Calculated properties

tetragonal AuInPb (P42/mmc)
functional: r2SCAN
volume: 26.2 Å³/atom

orthorhombic LaY2Ge6 (Immm)
functional: r2SCAN
energy above competing phases: 45 meV/atom

Lu2MgBi3 (P63/mcm)
functional: r2SCAN
magnetic moment: 0.00 μB/atom

Li2SiP2 (I-42d)
functional: r2SCAN
shear modulus: 26.2 GPa
Young's modulus: 66 GPa

orthorhombic YNi2In (Pmma)
functional: r2SCAN
density: 7.56 g/cm³
cohesive energy: 4.42 eV/atom
states at Fermi level: 0.69 per eV per atom

Fe3Sb2 (P-6m2)
functional: r2SCAN
volume: 16.9 Å³/atom

monoclinic V(OH)F (Cc)
functional: r2SCAN
largest altermagnetic splitting: 0.33 eV
mean altermagnetic splitting: 0.075 eV
lead of the best altermagnetic order over the best other: 15.5 meV per magnetic atom

triclinic Sc4Hf6Co2Ni7 (P-1)
functional: r2SCAN
largest atomic moment: 1.26 μB
magnetisation: 0.06 T
size of the spin polarisation at Fermi level: 12 %
lead of parallel spins over the best other order: 11 meV per magnetic atom

T′-lanthanum copper oxide
functional: r2SCAN
magnetic moment: 0.00 μB/atom

tetragonal YMnGa (P4/nmm)
functional: PBE
density: 5.83 g/cm³
energy above competing phases: 117 meV/atom
cohesive energy: 3.91 eV/atom
states at Fermi level: 1.05 per eV per atom

Ba5Ta2O9Cl2 (P63/mmc)
functional: r2SCAN
density: 5.45 g/cm³
cohesive energy: 6.22 eV/atom

tetragonal GdReO4Br2 (I-4m2)
functional: r2SCAN
magnetic moment: 0.00 μB/atom

monoclinic Li2Pd2PtS4 (C2/m)
functional: r2SCAN+rVV10
calculated least direct gap: 0.82 eV

cubic caesium hexafluorobismuthate (Fm-3m)
functional: PBE
volume: 32.1 Å³/atom
experiment: CsBiF6 (R-3): volume 18.78 Å³/atom (diffraction)

vacancy-ordered double perovskite cesium hexaiodotellurate(IV)
functional: HSE06
calculated least direct gap: 2.07 eV

hexagonal SrAlSbTe4 (P63mc)
functional: r2SCAN
magnetic moment: 0.00 μB/atom

YW3B2 (P6/mmm)
functional: PBE
volume: 14.9 Å³/atom

PbHfS3 (Pnma)
functional: LDA
formation energy: -1.19 eV/atom

trigonal Hf2BiS (P-3m1)
functional: r2SCAN+rVV10
density: 11.34 g/cm³
energy above competing phases: 118 meV/atom
cohesive energy: 5.64 eV/atom
states at Fermi level: 0.50 per eV per atom

hexagonal Gd3Ag2AuAl3 (P-62m)
functional: r2SCAN
magnetic moment: 2.55 μB/atom

orthorhombic cobaltic fluoride (Ibam)
functional: r2SCAN+U
largest altermagnetic splitting: 0.30 eV
mean altermagnetic splitting: 0.061 eV
lead of the best altermagnetic order over the best other: 59.2 meV per magnetic atom

tetragonal SmBiPo (P4/nmm)
functional: PBEsol
energy to lift an f electron into the empty bands, in the Hubbard-I limit: 6.4 eV

4H-plumbous iodide (P63mc)
functional: HSE06
calculated band gap: 2.94 eV
experiment: PbI2 (P63mc): band gap 2.44 eV (nanostructure, 27 nm, band-edge photoluminescence peak wavelength)

monoclinic cadmium pyrosulfate (P21/c)
functional: r2SCAN
density: 2.89 g/cm³
energy above competing phases: 15 meV/atom
cohesive energy: 4.09 eV/atom